Computed values

## MoNb3As6 in Cm, #8
r2SCAN results
min. Nb–1NN distance: 2.562 Å
maximum distance from Nb to its first-shell neighbors: 2.687 Å

## Ag3NO4 in P-43m
AM05 results
ν (Hill average): 0.461
polycrystalline P-wave velocity: 3.997 km s⁻¹
isotropic aggregate VS: 1.072 km s⁻¹
Debye temperature ΘD from the average sound velocity: 155.1 K

## Nb3RuC2N2 in P3m1, #156
HSE12+SOC results
mean density of states in a window of roughly ±0.2 eV centred on EF: 0.287 states/eV per atom

## SnHgCu2Se4 in I-4, #82
HSE06 results
volume per atom: 25 Å3/atom
experiment: SnHgCu2Se4 (I-42m): volume 24.25 Å³/atom (diffraction)

## FeCrNa6Si2C2O14 in Pm, #6, shear strain of +2.25% between the [010] and [100] directions
HSE06 results
remark: not the ground state
avg. NN distance rNN: 1.693 Å
min. C–1NN distance: 1.262 Å
maximum distance from C to its first-shell neighbors: 1.290 Å

## Ba2Cu2BiAs in P-6m2, P-6m2 order with 0% unlike pairs
r2SCAN results
volume per atom: 28 Å3/atom

## IrCaO3 in P6322, #182
r2SCAN results
volume per atom: 14 Å3/atom
experiment: IrCaO3 (Cmcm): volume 11.34 Å³/atom (diffraction)

## AuCs2H5 in I4mm, #107, biaxially strained by -2% in the (001) plane
HSE03 results
theoretical direct band gap: 2.074 eV
hole effective mass (harmonic mean over directions): 1.371 m_e

## NbW5Mo2 in P42/mmc
PBEsol results
mean density of states in a window of roughly ±0.4 eV centred on EF: 0.472 states/eV per atom
Hill-averaged shear modulus GH: 145.5 GPa
Hill Young's modulus EH: 375.0 GPa
highest phonon frequency at q = 0 for the cell used in the calculation: 280.5 cm⁻¹
total energy with respect to the I4/mmm-ordered phase: 1.972 meV per atom
ν (Hill average): 0.289

## Zn2Hg2MgTe5 in Imm2, #44
PBEsol results
conduction-band effective mass: 0.04 m_e

## Yb2O2S in P-3m1, #164, pressure: 3 GPa
N12-SX results
remark: 4f levels left out
theoretical band gap: 4.4 eV

## SrTa4O11 in P6322
TASK results
theoretical band gap: 4.6 eV

## Bi4MgO8 in P-1, #2
PBEsol results
conduction-band effective mass: 0.59 m_e

## URbO3Cl in P21/m, #11
PBEsol results
ΔEf: -2.7 eV atom⁻¹

## PtRb2F6 in P-3m1, #164
PET-MAD-S 1.6 (machine-learned potential) results
volume per atom: 16 Å3/atom

## GaCoKF6 in P312, #149
PET-OMat-S (machine-learned potential) results
Hill-averaged shear modulus GH: 14.70 GPa
Hill Young's modulus EH: 38.78 GPa
ν (Hill average): 0.319
polycrystalline P-wave velocity: 4.110 km s⁻¹
isotropic aggregate VS: 2.119 km s⁻¹
Debye temperature ΘD from the average sound velocity: 281.1 K